Calculations on rhombohedral manganese metatitanate (MnTiO<sub>3</sub>) (space group R3c, rhombohedral) with r2SCAN+rVV10 yield a maximum magnetic moment on an individual atom of 4.04 μ_B, a magnetisation μ<sub>0M</sub> of 0.00 T and a FM stabilisation energy against the most favourable competing order of -45 meV per magnetic atom. As measured, it has an ordered moment of 3.9 μB (for Mn, at 2 K, by neutron diffraction).
With r2SCAN+U, we obtain for Cs3NiO2(O2)2 (space group P-1) a maximum magnetic moment on an individual atom of 0.81 μ_B, a magnetisation μ<sub>0M</sub> of 0.15 T and a FM stabilisation energy against the most favourable competing order of 7.6 meV per magnetic atom.